Computed values

monoclinic SbGa₂AlN₄ in Pm, No. 6 was studied in PBEsol, where its cell volume per atom equals 12.4 Å³ per atom.

As measured, Pb (Fm-3m) has a volume of 30.32 Å³/atom (diffraction). Pb in Fm-3m was studied in PBEsol, where its cell volume per atom equals 29.9 Å³ per atom.

trigonal YAl₂BN₄ in P3m1, No. 156 was studied in PBE, where its cell volume per atom equals 11.2 Å³ per atom.

Within PBEsol, tetragonal NaAgCl₂ in P4/mmm, No. 123 is found to have a cell volume per atom of 20.8 Å³ per atom.

rhombohedral Nb₂CN in R3̄m, No. 166 (+1.6% axial strain in the [0001] direction) was studied in PBE, where its cell volume per atom equals 11.2 Å³ per atom.

Within PBE+D3(BJ), tetragonal Al₂AsP in P4̄m2, No. 115 (+3% axial strain in the [001] direction) is found to have a cell volume per atom of 21.7 Å³ per atom.

Within PET-MAD-S 1.6 (machine-learned potential), Pb5STe4 in I4/mmm (at 1.5 GPa) is found to have a cell volume per atom of 32.4 Å³ per atom.

Within PBEsol, tetragonal scandium niobate in P4̄m2, No. 115 is found to have a cell volume per atom of 10.4 Å³ per atom.

Within PBE+D3(BJ), monoclinic Zr₂Se₃S in Cm, No. 8 (+1% (100) biaxial strain) is found to have a cell volume per atom of 24.0 Å³ per atom.

Within rigid-ion Morse (force field), SnSi3O8 in C2 is found to have a cell volume per atom of 14.8 Å³ per atom.

SbNiSe3 in C2/m (at 4.5 GPa) was studied in rVV10, where its cell volume per atom equals 21.9 Å³ per atom.

trigonal TiSi₃O₈ in P3m1, No. 156 was studied in SevenNet-0 (machine-learned potential), where its cell volume per atom equals 19.0 Å³ per atom.